Computed values

Within Boltzmann equation in PET-MAD, on a structure that the potential relaxed and DFT didn't, LaYZn2P2O2 [R3m] (temperature: 300) is found to have an off-diagonal fraction κ_OD/κ_L at 300 K (phonon Boltzmann transport, MLFF) of 2.53 %, a relative contribution of four-phonon processes to the scattering of heat-carrying modes at 300 K, from the Boltzmann transport equation with a machine-learned potential of 6.6 %, a MLIP-BTE mean free path Λ_50 at 50% thermal conductivity accumulation at 300 K of 49.3 nm, a MLIP lattice thermal conductivity in the a direction at 300 K from the phonon BTE of 8.00 W/(m K), a bb component of the lattice thermal conductivity tensor at 300 K (BTE with MLIP force constants) of 8.00 W/(m K) and a c-axis κ_lat at 300 K from Boltzmann transport with a machine-learned force field of 3.62 W/(m K).

Within Boltzmann equation in PET-MAD, on a structure that the potential relaxed and DFT didn't, orthorhombic CuPdSe2Cl [Pnma, #62] (temperature: 300) is found to have an off-diagonal fraction κ_OD/κ_L at 300 K (phonon Boltzmann transport, MLFF) of 4.43 %, a relative contribution of four-phonon processes to the scattering of heat-carrying modes at 300 K, from the Boltzmann transport equation with a machine-learned potential of 9.1 %, a MLIP-BTE mean free path Λ_50 at 50% thermal conductivity accumulation at 300 K of 49.5 nm, a MLIP lattice thermal conductivity in the a direction at 300 K from the phonon BTE of 4.71 W/(m K), a bb component of the lattice thermal conductivity tensor at 300 K (BTE with MLIP force constants) of 2.24 W/(m K) and a c-axis κ_lat at 300 K from Boltzmann transport with a machine-learned force field of 4.55 W/(m K).

orthorhombic Ba3Ca2Co2N4 [Pccn, #56] (temperature: 300) was studied in Boltzmann equation in PET-OMat, on a structure that the potential relaxed and DFT didn't, where its off-diagonal fraction κ_OD/κ_L at 300 K (phonon Boltzmann transport, MLFF) equals 22.65 %, its relative contribution of four-phonon processes to the scattering of heat-carrying modes at 300 K, from the Boltzmann transport equation with a machine-learned potential equals 15.9 %, its MLIP-BTE mean free path Λ_50 at 50% thermal conductivity accumulation at 300 K equals 17.1 nm, its MLIP lattice thermal conductivity in the a direction at 300 K from the phonon BTE equals 0.98 W/(m K), its bb component of the lattice thermal conductivity tensor at 300 K (BTE with MLIP force constants) equals 0.97 W/(m K) and its c-axis κ_lat at 300 K from Boltzmann transport with a machine-learned force field equals 1.28 W/(m K).

In the lab, B2O3 (amorphous) shows a thermal conductivity of 0.58 W/(m K) (300 K). trigonal B2O3 [P3121, #152] (temperature: 300) was studied in Boltzmann equation in PET-MAD, on a structure that the potential relaxed and DFT didn't, where its off-diagonal fraction κ_OD/κ_L at 300 K (phonon Boltzmann transport, MLFF) equals 5.03 %, its relative contribution of four-phonon processes to the scattering of heat-carrying modes at 300 K, from the Boltzmann transport equation with a machine-learned potential equals 11.2 %, its MLIP-BTE mean free path Λ_50 at 50% thermal conductivity accumulation at 300 K equals 12.9 nm, its MLIP lattice thermal conductivity in the a direction at 300 K from the phonon BTE equals 9.74 W/(m K), its bb component of the lattice thermal conductivity tensor at 300 K (BTE with MLIP force constants) equals 9.74 W/(m K) and its c-axis κ_lat at 300 K from Boltzmann transport with a machine-learned force field equals 5.00 W/(m K).

Mg2NiO3 [Immm] (temperature: 300, grain: 20) was studied in Boltzmann equation in PET-OMat, on a structure that the potential relaxed and DFT didn't, where its off-diagonal fraction κ_OD/κ_L at 300 K (phonon Boltzmann transport, MLFF) equals 2.05 %, its relative contribution of four-phonon processes to the scattering of heat-carrying modes at 300 K, from the Boltzmann transport equation with a machine-learned potential equals 7.3 %, its MLIP-BTE mean free path Λ_50 at 50% thermal conductivity accumulation at 300 K equals 107.8 nm, its MLIP lattice thermal conductivity in the a direction at 300 K from the phonon BTE equals 26.56 W/(m K), its bb component of the lattice thermal conductivity tensor at 300 K (BTE with MLIP force constants) equals 22.58 W/(m K) and its c-axis κ_lat at 300 K from Boltzmann transport with a machine-learned force field equals 25.01 W/(m K).

Within Boltzmann equation in PET-MAD, on a structure that the potential relaxed and DFT didn't, Na3TeF [Pm-3m] (temperature: 300) is found to have an off-diagonal fraction κ_OD/κ_L at 300 K (phonon Boltzmann transport, MLFF) of 7.00 %, a relative contribution of four-phonon processes to the scattering of heat-carrying modes at 300 K, from the Boltzmann transport equation with a machine-learned potential of 19.0 %, a MLIP-BTE mean free path Λ_50 at 50% thermal conductivity accumulation at 300 K of 7.7 nm, a MLIP lattice thermal conductivity in the a direction at 300 K from the phonon BTE of 2.69 W/(m K), a bb component of the lattice thermal conductivity tensor at 300 K (BTE with MLIP force constants) of 2.69 W/(m K) and a c-axis κ_lat at 300 K from Boltzmann transport with a machine-learned force field of 2.69 W/(m K).

In experiments on Lu2Si2O7 (C2/m), the thermal conductivity is 4.4 W/(m K) (295 K) and the thermal conductivity is 8.7 W/(m K) (polycrystal, 295 K, steady-state thermoreflectance). Within Boltzmann equation in PET-MAD, on a structure that the potential relaxed and DFT didn't, monoclinic Lu2Si2O7 [C2/m, #12] (temperature: 300) is found to have an off-diagonal fraction κ_OD/κ_L at 300 K (phonon Boltzmann transport, MLFF) of 2.66 %, a relative contribution of four-phonon processes to the scattering of heat-carrying modes at 300 K, from the Boltzmann transport equation with a machine-learned potential of 10.8 %, a MLIP-BTE mean free path Λ_50 at 50% thermal conductivity accumulation at 300 K of 57.3 nm, a MLIP lattice thermal conductivity in the a direction at 300 K from the phonon BTE of 9.35 W/(m K), a bb component of the lattice thermal conductivity tensor at 300 K (BTE with MLIP force constants) of 6.21 W/(m K) and a c-axis κ_lat at 300 K from Boltzmann transport with a machine-learned force field of 8.43 W/(m K).

triclinic Ho6Nb4O15 [P1, #1] (temperature: 300) was studied in Boltzmann equation in PET-OMat, on a structure that the potential relaxed and DFT didn't, where its off-diagonal fraction κ_OD/κ_L at 300 K (phonon Boltzmann transport, MLFF) equals 7.81 %, its relative contribution of four-phonon processes to the scattering of heat-carrying modes at 300 K, from the Boltzmann transport equation with a machine-learned potential equals 5.5 %, its MLIP-BTE mean free path Λ_50 at 50% thermal conductivity accumulation at 300 K equals 19.2 nm, its MLIP lattice thermal conductivity in the a direction at 300 K from the phonon BTE equals 8.92 W/(m K), its bb component of the lattice thermal conductivity tensor at 300 K (BTE with MLIP force constants) equals 9.26 W/(m K) and its c-axis κ_lat at 300 K from Boltzmann transport with a machine-learned force field equals 2.45 W/(m K).

Within Boltzmann equation in PET-MAD, on a structure that the potential relaxed and DFT didn't, tetragonal TiTaRu4GaGe [P4/mmm, #123] (temperature: 300) is found to have an off-diagonal fraction κ_OD/κ_L at 300 K (phonon Boltzmann transport, MLFF) of 0.96 %, a relative contribution of four-phonon processes to the scattering of heat-carrying modes at 300 K, from the Boltzmann transport equation with a machine-learned potential of 10.3 %, a MLIP-BTE mean free path Λ_50 at 50% thermal conductivity accumulation at 300 K of 25.6 nm, a MLIP lattice thermal conductivity in the a direction at 300 K from the phonon BTE of 18.55 W/(m K), a bb component of the lattice thermal conductivity tensor at 300 K (BTE with MLIP force constants) of 18.55 W/(m K) and a c-axis κ_lat at 300 K from Boltzmann transport with a machine-learned force field of 16.48 W/(m K).

Y2W3O12 [P21/c] (temperature: 300) was studied in Boltzmann equation in PET-MAD, on a structure that the potential relaxed and DFT didn't, where its off-diagonal fraction κ_OD/κ_L at 300 K (phonon Boltzmann transport, MLFF) equals 58.00 %, its relative contribution of four-phonon processes to the scattering of heat-carrying modes at 300 K, from the Boltzmann transport equation with a machine-learned potential equals 4.0 %, its MLIP-BTE mean free path Λ_50 at 50% thermal conductivity accumulation at 300 K equals 2.3 nm, its MLIP lattice thermal conductivity in the a direction at 300 K from the phonon BTE equals 1.00 W/(m K), its bb component of the lattice thermal conductivity tensor at 300 K (BTE with MLIP force constants) equals 1.03 W/(m K) and its c-axis κ_lat at 300 K from Boltzmann transport with a machine-learned force field equals 0.83 W/(m K).

Within Boltzmann equation in PET-MAD, on a structure that the potential relaxed and DFT didn't, monoclinic PtPo7O16 [C2, #5] (temperature: 300) is found to have an off-diagonal fraction κ_OD/κ_L at 300 K (phonon Boltzmann transport, MLFF) of 32.62 %, a relative contribution of four-phonon processes to the scattering of heat-carrying modes at 300 K, from the Boltzmann transport equation with a machine-learned potential of 6.2 %, a MLIP-BTE mean free path Λ_50 at 50% thermal conductivity accumulation at 300 K of 31.5 nm, a MLIP lattice thermal conductivity in the a direction at 300 K from the phonon BTE of 1.73 W/(m K), a bb component of the lattice thermal conductivity tensor at 300 K (BTE with MLIP force constants) of 1.63 W/(m K) and a c-axis κ_lat at 300 K from Boltzmann transport with a machine-learned force field of 1.75 W/(m K).

Tb2GeO5 [C2/c] (temperature: 300) was studied in Boltzmann equation in PET-OMat, on a structure that the potential relaxed and DFT didn't, where its off-diagonal fraction κ_OD/κ_L at 300 K (phonon Boltzmann transport, MLFF) equals 18.85 %, its relative contribution of four-phonon processes to the scattering of heat-carrying modes at 300 K, from the Boltzmann transport equation with a machine-learned potential equals 8.7 %, its MLIP-BTE mean free path Λ_50 at 50% thermal conductivity accumulation at 300 K equals 15.3 nm, its MLIP lattice thermal conductivity in the a direction at 300 K from the phonon BTE equals 1.92 W/(m K), its bb component of the lattice thermal conductivity tensor at 300 K (BTE with MLIP force constants) equals 2.24 W/(m K) and its c-axis κ_lat at 300 K from Boltzmann transport with a machine-learned force field equals 1.98 W/(m K).

Within Boltzmann equation in PET-MAD, on a structure that the potential relaxed and DFT didn't, monoclinic Cd4SiAs4 [P21, #4] (temperature: 300) is found to have an off-diagonal fraction κ_OD/κ_L at 300 K (phonon Boltzmann transport, MLFF) of 80.61 %, a relative contribution of four-phonon processes to the scattering of heat-carrying modes at 300 K, from the Boltzmann transport equation with a machine-learned potential of 19.7 %, a MLIP-BTE mean free path Λ_50 at 50% thermal conductivity accumulation at 300 K of 1.9 nm, a MLIP lattice thermal conductivity in the a direction at 300 K from the phonon BTE of 0.30 W/(m K), a bb component of the lattice thermal conductivity tensor at 300 K (BTE with MLIP force constants) of 0.24 W/(m K) and a c-axis κ_lat at 300 K from Boltzmann transport with a machine-learned force field of 0.29 W/(m K).

MgTiTeO6 [P312] (temperature: 300) was studied in Boltzmann equation in PET-MAD, on a structure that the potential relaxed and DFT didn't, where its off-diagonal fraction κ_OD/κ_L at 300 K (phonon Boltzmann transport, MLFF) equals 4.03 %, its relative contribution of four-phonon processes to the scattering of heat-carrying modes at 300 K, from the Boltzmann transport equation with a machine-learned potential equals 4.7 %, its MLIP-BTE mean free path Λ_50 at 50% thermal conductivity accumulation at 300 K equals 29.2 nm, its MLIP lattice thermal conductivity in the a direction at 300 K from the phonon BTE equals 8.07 W/(m K), its bb component of the lattice thermal conductivity tensor at 300 K (BTE with MLIP force constants) equals 8.07 W/(m K) and its c-axis κ_lat at 300 K from Boltzmann transport with a machine-learned force field equals 4.80 W/(m K).

Within Boltzmann equation in PET-MAD, on a structure that the potential relaxed and DFT didn't, trigonal CsAu3S2 [P-3m1, #164] (temperature: 300) is found to have an off-diagonal fraction κ_OD/κ_L at 300 K (phonon Boltzmann transport, MLFF) of 25.31 %, a relative contribution of four-phonon processes to the scattering of heat-carrying modes at 300 K, from the Boltzmann transport equation with a machine-learned potential of 30.2 %, a MLIP-BTE mean free path Λ_50 at 50% thermal conductivity accumulation at 300 K of 3.0 nm, a MLIP lattice thermal conductivity in the a direction at 300 K from the phonon BTE of 0.48 W/(m K), a bb component of the lattice thermal conductivity tensor at 300 K (BTE with MLIP force constants) of 0.48 W/(m K) and a c-axis κ_lat at 300 K from Boltzmann transport with a machine-learned force field of 0.22 W/(m K).

rhombohedral ZnBe4Te5 [R3m, #160] (temperature: 300) was studied in Boltzmann equation in PET-MAD, on a structure that the potential relaxed and DFT didn't, where its off-diagonal fraction κ_OD/κ_L at 300 K (phonon Boltzmann transport, MLFF) equals 0.00 %, its relative contribution of four-phonon processes to the scattering of heat-carrying modes at 300 K, from the Boltzmann transport equation with a machine-learned potential equals 10.0 %, its MLIP-BTE mean free path Λ_50 at 50% thermal conductivity accumulation at 300 K equals 142.8 nm, its MLIP lattice thermal conductivity in the a direction at 300 K from the phonon BTE equals 33.62 W/(m K), its bb component of the lattice thermal conductivity tensor at 300 K (BTE with MLIP force constants) equals 33.62 W/(m K) and its c-axis κ_lat at 300 K from Boltzmann transport with a machine-learned force field equals 18.45 W/(m K).

Within Boltzmann equation in PET-MAD, on a structure that the potential relaxed and DFT didn't, CuBe3BS5 [P1] (temperature: 300) is found to have an off-diagonal fraction κ_OD/κ_L at 300 K (phonon Boltzmann transport, MLFF) of 1.15 %, a relative contribution of four-phonon processes to the scattering of heat-carrying modes at 300 K, from the Boltzmann transport equation with a machine-learned potential of 6.2 %, a MLIP-BTE mean free path Λ_50 at 50% thermal conductivity accumulation at 300 K of 198.1 nm, a MLIP lattice thermal conductivity in the a direction at 300 K from the phonon BTE of 15.66 W/(m K), a bb component of the lattice thermal conductivity tensor at 300 K (BTE with MLIP force constants) of 15.45 W/(m K) and a c-axis κ_lat at 300 K from Boltzmann transport with a machine-learned force field of 16.82 W/(m K).

monoclinic Ba3CaAlVO8 [Pc, #7] (temperature: 300) was studied in Boltzmann equation in PET-MAD, on a structure that the potential relaxed and DFT didn't, where its off-diagonal fraction κ_OD/κ_L at 300 K (phonon Boltzmann transport, MLFF) equals 39.16 %, its relative contribution of four-phonon processes to the scattering of heat-carrying modes at 300 K, from the Boltzmann transport equation with a machine-learned potential equals 10.4 %, its MLIP-BTE mean free path Λ_50 at 50% thermal conductivity accumulation at 300 K equals 6.6 nm, its MLIP lattice thermal conductivity in the a direction at 300 K from the phonon BTE equals 1.01 W/(m K), its bb component of the lattice thermal conductivity tensor at 300 K (BTE with MLIP force constants) equals 1.19 W/(m K) and its c-axis κ_lat at 300 K from Boltzmann transport with a machine-learned force field equals 0.93 W/(m K).

tetragonal ZrGeO4 [I41/amd, #141] (temperature: 300) was studied in Boltzmann equation in PET-MAD, on a structure that the potential relaxed and DFT didn't, where its off-diagonal fraction κ_OD/κ_L at 300 K (phonon Boltzmann transport, MLFF) equals 3.03 %, its relative contribution of four-phonon processes to the scattering of heat-carrying modes at 300 K, from the Boltzmann transport equation with a machine-learned potential equals 4.4 %, its MLIP-BTE mean free path Λ_50 at 50% thermal conductivity accumulation at 300 K equals 38.3 nm, its MLIP lattice thermal conductivity in the a direction at 300 K from the phonon BTE equals 14.27 W/(m K), its bb component of the lattice thermal conductivity tensor at 300 K (BTE with MLIP force constants) equals 14.27 W/(m K) and its c-axis κ_lat at 300 K from Boltzmann transport with a machine-learned force field equals 19.80 W/(m K).

Within Boltzmann equation in PET-MAD, on a structure that the potential relaxed and DFT didn't, tetragonal PtSe [P42/mmc, #131] (temperature: 300) is found to have an off-diagonal fraction κ_OD/κ_L at 300 K (phonon Boltzmann transport, MLFF) of 0.15 %, a relative contribution of four-phonon processes to the scattering of heat-carrying modes at 300 K, from the Boltzmann transport equation with a machine-learned potential of 7.3 %, a MLIP-BTE mean free path Λ_50 at 50% thermal conductivity accumulation at 300 K of 163.3 nm, a MLIP lattice thermal conductivity in the a direction at 300 K from the phonon BTE of 41.60 W/(m K), a bb component of the lattice thermal conductivity tensor at 300 K (BTE with MLIP force constants) of 41.60 W/(m K) and a c-axis κ_lat at 300 K from Boltzmann transport with a machine-learned force field of 33.54 W/(m K).

Within Boltzmann equation in PET-MAD, on a structure that the potential relaxed and DFT didn't, orthorhombic NaCuO2 [Cmcm, #63] (temperature: 300) is found to have an off-diagonal fraction κ_OD/κ_L at 300 K (phonon Boltzmann transport, MLFF) of 4.42 %, a relative contribution of four-phonon processes to the scattering of heat-carrying modes at 300 K, from the Boltzmann transport equation with a machine-learned potential of 15.4 %, a MLIP-BTE mean free path Λ_50 at 50% thermal conductivity accumulation at 300 K of 10.0 nm, a MLIP lattice thermal conductivity in the a direction at 300 K from the phonon BTE of 3.96 W/(m K), a bb component of the lattice thermal conductivity tensor at 300 K (BTE with MLIP force constants) of 4.49 W/(m K) and a c-axis κ_lat at 300 K from Boltzmann transport with a machine-learned force field of 18.37 W/(m K).

tetragonal Cu2CdO4 [I41/a, #88] (temperature: 300) was studied in Boltzmann equation in PET-MAD, on a structure that the potential relaxed and DFT didn't, where its off-diagonal fraction κ_OD/κ_L at 300 K (phonon Boltzmann transport, MLFF) equals 4.53 %, its relative contribution of four-phonon processes to the scattering of heat-carrying modes at 300 K, from the Boltzmann transport equation with a machine-learned potential equals 5.2 %, its MLIP-BTE mean free path Λ_50 at 50% thermal conductivity accumulation at 300 K equals 44.2 nm, its MLIP lattice thermal conductivity in the a direction at 300 K from the phonon BTE equals 8.08 W/(m K), its bb component of the lattice thermal conductivity tensor at 300 K (BTE with MLIP force constants) equals 8.08 W/(m K) and its c-axis κ_lat at 300 K from Boltzmann transport with a machine-learned force field equals 8.48 W/(m K).

Within Boltzmann equation in PET-MAD, on a structure that the potential relaxed and DFT didn't, CaMgMo3O8 [P63mc] (temperature: 300) is found to have an off-diagonal fraction κ_OD/κ_L at 300 K (phonon Boltzmann transport, MLFF) of 6.00 %, a relative contribution of four-phonon processes to the scattering of heat-carrying modes at 300 K, from the Boltzmann transport equation with a machine-learned potential of 5.0 %, a MLIP-BTE mean free path Λ_50 at 50% thermal conductivity accumulation at 300 K of 22.6 nm, a MLIP lattice thermal conductivity in the a direction at 300 K from the phonon BTE of 7.43 W/(m K), a bb component of the lattice thermal conductivity tensor at 300 K (BTE with MLIP force constants) of 7.43 W/(m K) and a c-axis κ_lat at 300 K from Boltzmann transport with a machine-learned force field of 3.53 W/(m K).

Within Boltzmann equation in PET-MAD, on a structure that the potential relaxed and DFT didn't, tetragonal ThMgAsN [P4/nmm, #129] (temperature: 300) is found to have an off-diagonal fraction κ_OD/κ_L at 300 K (phonon Boltzmann transport, MLFF) of 1.97 %, a relative contribution of four-phonon processes to the scattering of heat-carrying modes at 300 K, from the Boltzmann transport equation with a machine-learned potential of 5.6 %, a MLIP-BTE mean free path Λ_50 at 50% thermal conductivity accumulation at 300 K of 21.7 nm, a MLIP lattice thermal conductivity in the a direction at 300 K from the phonon BTE of 13.36 W/(m K), a bb component of the lattice thermal conductivity tensor at 300 K (BTE with MLIP force constants) of 13.36 W/(m K) and a c-axis κ_lat at 300 K from Boltzmann transport with a machine-learned force field of 1.85 W/(m K).